Simulation summary

crystal, symmetry, system, functional, remark, result, lab value
Ga3AlPBi3, No. 25, -, PET-MAD-S 1.6 (machine-learned potential), -, G_VRH 29.11 GPa; aggregate Young's modulus Y (VRH) 72.92 GPa; Poisson's ratio (Voigt–Reuss–Hill average) 0.253; longitudinal acoustic velocity (polycrystalline average) 3.694 km/s; transverse sound velocity vt of the polycrystalline aggregate 2.126 km/s; Debye temperature from elastic constants 229.3 K, -
AlGeTaO6, No. 102, "uniaxially strained by +3% along [001], zero transverse strain", GLLB-SC, -, theoretical bandgap 4.27 eV, -
Al7PAs4Sb2, R3m, -, BEEF-vdW, -, hole effective mass (harmonic mean over directions) 0.285 m₀; G_VRH 36.72 GPa; aggregate Young's modulus Y (VRH) 91.89 GPa; C11 116.3 GPa; C12 35.97 GPa, -
CaLaNi2Si4, Amm2, -, HSE, -, density of electronic states g(E) within roughly 0.2 eV on either side of the Fermi level 0.312 states/eV per atom, -
Mn2FeCoC4, I-4, -, GGA-PBEsol, -, density of electronic states g(E) within roughly 0.2 eV on either side of the Fermi level 0.430 states/eV per atom; spin polarization ratio near the Fermi energy -90.36 %; maximum site-projected spin moment 0.658 μB, -
Heusler SnCo2Ti, -, -, MACE-MPA-0 (machine-learned potential), -, volume 13.9 Å³/atom, volume 13.91 Å³/atom (diffraction)
D023 Pd3Mn, -, -, PBEsol+DMFT, not the ground state, largest persistent d-electron local moment in the paramagnet 4.062 μB; instantaneous d-shell moment (maximum over sites) 4.146 μB, -
Pb2Cu2Ce, No. 139, -, DFT-LDA, -, volume 21.4 Å³/atom, -
Pb3Au2Zn2P4, P-3m1, +3.6% shear strain between [11-20] and [0001], GGA-PBEsol, -, density of electronic states g(E) within roughly 0.4 eV on either side of the Fermi level 0.198 states/eV per atom; elastic strain energy 2.554 meV per atom; stress in shear 1.062 GPa, -
MnMg3O4, No. 65, -, r2SCAN+rVV10, -, volume 9.6 Å³/atom, -
alpha-ZrSi, No. 62, -, r2SCAN-L, doubtful: it includes the strain energy of another functional's geometry, ΔHf -0.88 eV per atom, "formation enthalpy -37 kcal/mol (FeB type, 298 K)"
CuSi2, No. 225, -, SCAN, -, ΔHf 0.26 eV per atom, -
GeSe2, I-42d, +1.6% biaxial strain in the (001) plane, LAK, -, electron effective mass m* 0.75 m₀, -
TaCs2Br6, No. 225, -, r²SCAN, -, volume 35.5 Å³/atom, -
ordered Sn0.4Si0.2Ge0.4, No. 8, -, WC, doubtful: it includes the strain energy of another functional's geometry, ΔHf 0.08 eV per atom, -
CdMoSr2O6, No. 225, -, SevenNet-l3i5 (machine-learned potential), -, volume 14.5 Å³/atom, -
spinel Rh2NiS4, -, -, r²SCAN, -, density of electronic states g(E) within roughly 0.4 eV on either side of the Fermi level 0.608 states/eV per atom, -
TiScSrBaO6, No. 216, -, r²SCAN, -, Poisson's ratio (Voigt–Reuss–Hill average) 0.261; longitudinal acoustic velocity (polycrystalline average) 7.251 km/s; transverse sound velocity vt of the polycrystalline aggregate 4.123 km/s; Debye temperature from elastic constants 576.8 K, -
NiPtRhOs, No. 47, -, AM05, -, density of electronic states g(E) within roughly 0.2 eV on either side of the Fermi level 1.430 states/eV per atom; Fermi velocity averaged over the Fermi surface 3.166 10⁵ m/s, -
CO2, Pbcn, at 4 GPa, rVV10, -, electron effective mass m* 0.78 m₀, -
AlSc2BN4, No. 6, -, GGA-PBEsol, -, volume 10.1 Å³/atom, -
Sn3Sc3Si2, No. 189, strained +5.4% in shear between [1-100] and [11-20], MGGAC, -, theoretical bandgap 0.00 eV, -
Al2Ir3Mn, No. 164, under 10 GPa, GGA-PBEsol, -, lattice parameter a 4.182 Å; cell length c 5.125 Å; calculated density 14.66 g/cc; average nearest-neighbor distance 2.552 Å; minimum first-shell coordination distance d_min of Mn 2.562 Å; longest Mn bond length in the first coordination shell 2.568 Å, -
CoCuSe2, No. 115, -, r2SCAN+rVV10, not the ground state; doubtful, ΔHf -0.15 eV per atom, -